Computed values

orthorhombic In₂AlAsSb₂ [F222] by DFT (PBEsol) → D(E) averaged from about 0.2 eV below to about 0.2 eV above EF 0.395 states/eV per atom
hexagonal Co₄Cu₃Pd [P6̄m2] by rSCAN → magnetization M 0.9 Bohr magnetons per atom
orthorhombic NiVO₄ [Imma], biaxial ε∥ = +2.4%, (001) plane by DFT (PBEsol) → magnetization M 0.0 Bohr magnetons per atom
CdGeMg2O4 [Pmm2] by vdW-DF-cx (remark: doubtful: it relaxed to a cell whose proportions differ from the given one's by over 8%) → volume 13 A^3/atom
monoclinic ZrW₂VSi₄ [C2/m] by PET-OMat-S (machine-learned potential) → volume 15 A^3/atom
cubic CaNbO₃ by DFT (PBEsol) → Poisson's ratio νH in the Hill approximation 0.347, vL (polycrystal) 7.672 km/s, transverse elastic wave velocity in the polycrystal 3.717 km/s, Debye temperature from elastic wave velocities 534.1 K
cubic Cr₄AgZnS₈ [F4̄3m] by DFT (PBEsol) → formation energy from the elements -0.7 eV/atom
CsSe3Cl [R3m] by MACE-MPA-0 (machine-learned potential) (remark: doubtful: it relaxed to a cell whose proportions differ from the given one's by over 8%) → lowest q = 0 optical phonon frequency ν_opt (minus sign if imaginary) -35.36 1/cm
trigonal Mo₃IrPtAl₃ [P3], P3 configuration, 58% heteroatomic pairs by DFT (r2SCAN) → volume 15 A^3/atom
AuAg2S2 [C2/m] by r²SCAN-L → D(E) averaged from about 0.2 eV below to about 0.2 eV above EF 0.150 states/eV per atom
tetragonal Mn₄FeIr₃ [I4/mmm] by DFT (PBEsol) → mass density 13.81 g/cm³, average nearest-neighbor distance 2.536 Å, cell parameter a 4.149 Å, c-axis length 11.91 Å, average distance from the Mn site to its 14 nearest neighbors 2.723 Å
trigonal Al₆NP₄As [P3m1], under 2 GPa by M06-SX → calculated minimum direct energy gap 1.209 eV, median optical transition energy E_med 5.971 eV
monoclinic ScBN₂ [C2/m], ε_[100] = -2%, uniaxial by PET-OMat-S (machine-learned potential) → volume 9 A^3/atom
orthorhombic AgGaSTe [Ima2], under 4.5 GPa by DFT (PBEsol) (remark: doubtful: the gap is so narrow that the bands may be inverted) → me* 0.23 mₑ
monoclinic Ga₂BNP₂ [Cm] by MS0 → me* 0.35 mₑ
monoclinic La₂V₂Si₃ [C2/m] by PET-OMat-S (machine-learned potential) → volume 23 A^3/atom
cubic BaSrInVO₆ [F4̄3m] by AM05 → calculated band-gap energy 1.7 eV
cubic Ca₃SiO [Pm3̄m] by vdW-DF-C09 → volume 20 A^3/atom [experiment: Ca3SiO (Pnma): volume 20.98 Å³/atom (diffraction)]
tetragonal Sc₂CoGa [P4/mmm] by r²SCAN+rVV10 → formation energy from the elements -0.6 eV/atom
orthorhombic AgTeS₂ [Pmn2₁], biaxial ε∥ = +2%, (010) plane by hybrid DFT (HSE06) → volume 26 A^3/atom
cubic Fe₃Mo [Pm3̄n] by MS-B86bl (remark: doubtful) → D(E) averaged from about 0.2 eV below to about 0.2 eV above EF 0.345 states/eV per atom, spin polarization near the Fermi level -50.03 %, maximum local spin moment 2.206 Bohr magnetons
orthorhombic ZrVS₂ [Pmma], keeping the ZrTiS₂ lattice by DFT (r2SCAN) → D(E) averaged from about 0.2 eV below to about 0.2 eV above EF 0.311 states/eV per atom, spin polarization near the Fermi level -9.56 %, maximum local spin moment 2.085 Bohr magnetons
tetragonal AlIrLi₂ [I4/mmm], keeping the MgIrLi₂ lattice by DFT (LDA) (remark: doubtful) → D(E) averaged from about 0.2 eV below to about 0.2 eV above EF 0.358 states/eV per atom, mean magnitude of the group velocity on the Fermi surface 6.898 10⁵ m/s
Mn2Ru3Pt2Ni3 [P4/mmm] by PET-OMat-S (machine-learned potential) → lowest q = 0 optical phonon frequency ν_opt (minus sign if imaginary) 52.91 1/cm